Compound & Space group & Case & Functional & Remark & Result & observed \\
\hline
ZrAl$_{2}$Sn & No. 25 & uniaxial [100] strain of +1% & DFT-PBE & doubtful: the differences between the cells may be largely numerical noise or rounding & mean nearest-neighbour distance 2.970 angstrom; shortest Al nearest-neighbour distance 2.953 angstrom & - \\
Ba$_{2}$PCl & No. 166 & +3% (10-10) biaxial strain & BLYP & - & calculated direct gap E$_{g}$,dir 1.183 eV & - \\
LaPd$_{2}$In & No. 194 & external pressure of 8 GPa & DFT (r2SCAN) & - & volume per atom 20.5 Å³ per atom & LaPd2In (P63/mmc) at ambient pressure: volume = 21.84 Å³/atom (293 K, diffraction) \\
Zr3C2 & P63/mmc & at 8 GPa & DFT-PBE & - & density of states N(E) averaged over approximately E$_{F}$ ± 0.2 eV 0.212 states/eV per atom & - \\
manganese(IV) oxide (MnO$_{2}$) & No. 102 & -3% (001) biaxial strain & DFT-PBE & - & out-of-plane strain ε$_{⊥}$ for the (001) orientation 2.424 % & - \\
FeAlF$_{5}$ & No. 71 & uniaxial [010] strain of +0.75% & vdW-DF2 & - & maximum site-projected spin moment 3.696 μ_B; elastic strain energy 0.271 meV atom⁻¹; uniaxial stress (tension positive) 0.920 GPa & - \\
CdInAlO4 & R3m & +2% uniaxial strain along [0001] & DFT-PBE & - & elastic strain energy 2.781 meV atom⁻¹; uniaxial stress (tension positive) 3.653 GPa & - \\
Sr3TeO6 & R-3 & - & DFT-PBEsol & - & enthalpy of formation -2.40 eV atom⁻¹ & - \\
NaAgB$_{2}$C$_{2}$ & No. 164 & - & rev-vdW-DF2 & - & crystallographic density D$_{x}$ 5.009 g/cc; mean nearest-neighbour distance 1.970 angstrom; a-axis length 2.805 angstrom; c 8.587 angstrom; avg. NN distance at the Na site (18 neighbors) 2.694 angstrom & - \\
ZrSi$_{5}$Ge$_{6}$ & No. 8 & - & DFT (r2SCAN) & - & volume per atom 21.2 Å³ per atom & - \\
VPt$_{3}$S$_{8}$ & No. 10 & - & PBE+D3(BJ) & - & net magnetic moment μ 0.10 Bohr magnetons per atom & - \\
MoZr2C2N & P3m1 & - & TPSS & - & density of states N(E) averaged over approximately E$_{F}$ ± 0.2 eV 0.366 states/eV per atom & - \\
TiSiC$_{2}$ & No. 186 & uniaxial [0001] strain of -0.8% & DFT-PBE & - & calculated E$_{gap}$ 1.02 eV & - \\
thallium gallium sulfide (TlGaS$_{2}$) & No. 187 & - & r²SCAN+rVV10 & doubtful: it includes the strain energy of another functional's geometry & enthalpy of formation -0.48 eV atom⁻¹ & - \\
ordered Hf$_{0.25}$Zr$_{0.75}$O$_{2}$ & No. 115 & -0.8% (001) biaxial strain & DFT-PBE & - & directional harmonic mean hole mass ⟨1/m$_{h}$*⟩⁻¹ 1.243 m_e; elastic strain energy 2.537 meV atom⁻¹; ⟨σ$_{∥}$⟩ (tension positive) -4.509 GPa & - \\
Ca$_{3}$SiSe & No. 74 & - & WC & - & calculated E$_{gap}$ 0.42 eV & - \\
Li$_{2}$NiFeO$_{4}$ & No. 119 & - & DFT-PBE & - & maximum site-projected spin moment 2.984 μ_B & - \\
Cs2CdPbCl6 & Fm-3m & - & hybrid DFT (HSE06) & - & calculated direct gap E$_{g}$,dir 4.343 eV & - \\
NaAuC2N2 & R-3 & +1% biaxial strain in the (0001) plane & r²SCAN+D4 & - & calculated E$_{gap}$ 1.74 eV & - \\
Ga2TeSe & P63mc & -3% biaxial strain in the (0001) plane & PET-MAD-S 1.6+D3(BJ) (machine-learned potential) & - & volume per atom 26.0 Å³ per atom & - \\
PtCu4 & R-3m & - & EAM (force field) & - & lowest zone-centre optic mode frequency (negative when imaginary) 47.24 cm-1 & - \\
La$_{2}$OSe$_{2}$ & No. 14 & +1.6% (001) biaxial strain & DFT-PBEsol & - & a-axis length 9.023 angstrom; lattice constant b 7.513 angstrom; c 7.270 angstrom; crystallographic density D$_{x}$ 6.176 g/cc; mean nearest-neighbour distance 2.635 angstrom; shortest La nearest-neighbour distance 2.393 angstrom & - \\
CoPtSi2 & Pmc21 & +2.25% biaxial strain in the (001) plane & DFT-PBEsol & - & density of states N(E) averaged over approximately E$_{F}$ ± 0.2 eV 0.179 states/eV per atom; elastic strain energy 12.68 meV atom⁻¹; ⟨σ$_{∥}$⟩ (tension positive) 7.023 GPa & - \\
In$_{3}$Al$_{4}$P$_{5}$As$_{2}$ & No. 8 & - & DFT-PBE & - & enthalpy of formation -0.42 eV atom⁻¹ & - \\
FeBN$_{2}$ & No. 187 & - & DFT (LDA) & doubtful: it includes the strain energy of another functional's geometry & enthalpy of formation -0.13 eV atom⁻¹ & - \\
Sn$_{3}$P$_{4}$ & No. 176 & - & PET-OMAD-S (machine-learned potential) & - & polycrystalline shear modulus in the Voigt-Reuss-Hill approximation 14.58 GPa; Young's modulus E in the Hill approximation 38.72 GPa; second-order elastic constant C$_{11}$ 56.45 GPa; second-order elastic constant C$_{12}$ 35.25 GPa; second-order elastic constant C$_{13}$ 22.43 GPa; second-order elastic constant C$_{33}$ 65.12 GPa & - \\
ordered Hf$_{0.5}$Ti$_{0.5}$O$_{2}$ & No. 18 & - & r²SCAN0 & - & calculated direct gap E$_{g}$,dir 5.474 eV & - \\
ZrHfC2 & R-3m & - & r²SCAN+SOC & - & density of states N(E) averaged over approximately E$_{F}$ ± 0.2 eV 0.126 states/eV per atom & - \\
PbS & P63/mmc & - & DFT-PBE & - & volume per atom 32.9 Å³ per atom & PbS (Fm-3m): volume = 25.86 Å³/atom (120 K, diffraction) \\
TaSbS5 & I4mm & - & SCAN & - & calculated E$_{gap}$ 0.00 eV & - \\
copper gallium disulfide (CuGaS$_{2}$) & No. 156 & -2% (0001) biaxial strain & PBE+D3 & - & calculated E$_{gap}$ 0.00 eV & unstrained CuGaS2 (chalcopyrite, I-42d): band gap = 2.4 eV (300 K) \\
InB$_{7}$N$_{8}$ & No. 44 & - & PBE+D3(BJ) & - & crystallographic density D$_{x}$ 3.046 g/cc; mean nearest-neighbour distance 1.502 angstrom; a-axis length 2.619 angstrom; lattice constant b 26.64 angstrom; c 4.727 angstrom; avg. NN distance at the In site (3 neighbors) 1.785 angstrom & - \\